Simulation summary

Task: estimate the r2SCAN+U result for high-pressure CoLiO4P.
Answer: spin-spiral energy gain over the lowest collinear state 0.4 meV per magnetic atom, twist rate of the spin spiral 203 ° per nm, modulation period of the spiral spin structure 18 Å and spin-spiral turn angle between the closest neighbors that turn, measured from collinear alignment 58 degrees

Q: What does DFT (r2SCAN) give for LiMgPdSn-type AlCoFeTi?
A: The bulk modulus is 207 GPa.

Experimentally, FePO4 (P3121) has a volume of 13.66 Å³/atom (293 K, diffraction).
Task: estimate the r2SCAN+U result for FePO4 [P63].
Answer: mean atomic volume 20.7 Å³ per atom

Q: What does r2SCAN+U give for CuMnO5Sr2 [#47]?
A: The mean atomic volume is 12.2 Å³ per atom.